DFT results

alpha-tin (space group Fd-3m, no. 227)
functional: AM05
cell volume per atom: 35.2 Å3/atom
lab value: volume = 34.19 Å³/atom (diffraction)

carbon (C) (space group R-3m, no. 166), at 2 GPa
functional: rev-vdW-DF2
cell volume per atom: 8.6 Å3/atom
lab value: C (Fd-3m) at ambient pressure: volume = 5.67 Å³/atom (diffraction)

zinc silicon nitride (ZnSiN2) (space group R3m, no. 160), +3% biaxial strain in the (11-20) plane
functional: PBEsol
cell volume per atom: 10.9 Å3/atom

sellaite (magnesium fluoride)
functional: PBEsol
cell volume per atom: 11.0 Å3/atom
lab value: volume = 10.87 Å³/atom (diffraction)

AlB2-type TaB2 (space group P6/mmm), at 8 GPa
functional: r2SCAN
cell volume per atom: 8.9 Å3/atom
lab value: TaB2 (P6/mmm) at ambient pressure: volume = 8.93 Å³/atom (diffraction)

rock-salt yttrium monosulfide, +1.6% biaxial strain in the (001) plane
functional: rev-vdW-DF2
cell volume per atom: 21.4 Å3/atom
lab value: unstrained YS (Fm-3m): volume = 20.65 Å³/atom (diffraction)

GaAlAs2 (gallium aluminum arsenide) (space group P3m1, no. 156), at 8 GPa
functional: PBEsol+D3(BJ)
cell volume per atom: 20.3 Å3/atom

GaAlN2 (space group P4/mmm)
functional: LDA
cell volume per atom: 8.8 Å3/atom

α-aluminum fluoride (space group R-3c, no. 167), -1.5% biaxial strain in the (0001) plane
functional: BLYP
cell volume per atom: 11.9 Å3/atom
lab value: unstrained AlF3 (R-3c): volume = 10.90 Å³/atom (diffraction)

MgZnO2 (magnesium zinc oxide) (space group R-3m, no. 166), +1.5% biaxial strain in the (11-20) plane
functional: rigid-ion Morse (force field)
cell volume per atom: 9.5 Å3/atom

WMoC (tungsten molybdenum carbide) (space group P3m1, no. 156)
functional: PET-OMat-S (machine-learned potential)
cell volume per atom: 12.6 Å3/atom

Ti-Ru-Cu compound TiRu2Cu (space group P4/mmm, no. 123)
functional: PET-OMat-S (machine-learned potential)
cell volume per atom: 13.7 Å3/atom

cubic magnesium germanide
functional: PBEsol
cell volume per atom: 21.5 Å3/atom

NaInSe2 (sodium indium selenide) (space group R-3m, no. 166), +1.2% biaxial strain in the (0001) plane
functional: PET-MAD-S 1.6+D3(BJ) (machine-learned potential)
cell volume per atom: 23.8 Å3/atom
lab value: unstrained NaInSe2 (R-3m): volume = 23.79 Å³/atom (diffraction)

SiO2 (space group Cc), at 6 GPa
functional: PET-OMAD-S (machine-learned potential)
cell volume per atom: 12.5 Å3/atom
lab value: SiO2 (Cc) at ambient pressure: volume = 14.74 Å³/atom (diffraction)

NaAlSi (sodium aluminum silicide) (space group P4/nmm, no. 129), at 6 GPa
functional: PBEsol
cell volume per atom: 18.3 Å3/atom
lab value: NaAlSi (P4/nmm) at ambient pressure: volume = 21.03 Å³/atom (diffraction)

cubic perovskite CsCdBr3 (space group Pm-3m)
functional: PBEsol
cell volume per atom: 33.0 Å3/atom
lab value: volume = 30.28 Å³/atom (diffraction)

L12 AgPt3 (space group Pm-3m, no. 221)
functional: LAK
cell volume per atom: 16.6 Å3/atom
lab value: volume = 14.83 Å³/atom (diffraction)

Cu (space group Fm-3m), -0.75% biaxial strain in the (001) plane
functional: SevenNet-0 (machine-learned potential)
cell volume per atom: 11.7 Å3/atom
lab value: unstrained Cu (Fm-3m): volume = 11.81 Å³/atom (diffraction)

Ru-Ir-Ni compound Ru2IrNi (space group P-6m2, no. 187)
functional: SCAN
cell volume per atom: 12.7 Å3/atom

InAl2N3 (indium aluminum nitride) (space group I-4m2, no. 119)
functional: SevenNet-l3i5 (machine-learned potential)
cell volume per atom: 12.3 Å3/atom

chalcopyrite lithium aluminum telluride
functional: PBEsol
cell volume per atom: 29.5 Å3/atom

D022 vanadium trialuminide (space group I4/mmm, no. 139), -1.6% uniaxial strain along [110]
functional: PBE
cell volume per atom: 14.5 Å3/atom

zinc-blende gallium phosphide, at 2 GPa
functional: MS2
cell volume per atom: 20.3 Å3/atom
lab value: GaP (F-43m) at ambient pressure: volume = 20.24 Å³/atom (diffraction)

defect chalcopyrite zinc thiogallate (space group I-4, no. 82)
functional: PET-MAD-S 1.6+D3(BJ) (machine-learned potential)
cell volume per atom: 20.5 Å3/atom

rubidium azide (RbN3) (space group P4/mmm, no. 123), +1.5% biaxial strain in the (100) plane
functional: r2SCAN
cell volume per atom: 19.9 Å3/atom

rock-salt SrO (space group Fm-3m)
functional: PBEsol
cell volume per atom: 16.9 Å3/atom
lab value: volume = 17.19 Å³/atom (298 K, diffraction)

double perovskite Cs2F6NaSc
functional: PBEsol
cell volume per atom: 17.0 Å3/atom

CN2Nb2W (space group P-6m2, no. 187)
functional: PBE
cell volume per atom: 10.9 Å3/atom

Ca-Pd compound CaPd5 (space group P6/mmm, no. 191)
functional: PW91
cell volume per atom: 18.3 Å3/atom
lab value: volume = 16.15 Å³/atom (diffraction)

Zr-Ta-Cu compound ZrTaCu2 (space group P-6m2, no. 187)
functional: EAM (force field)
remark: doubtful: it relaxed to a cell whose proportions differ from the given one's by over 8%
cell volume per atom: 15.6 Å3/atom

MgZn2Se3 (magnesium zinc selenide) (space group I-4m2, no. 119)
functional: LDA
cell volume per atom: 22.7 Å3/atom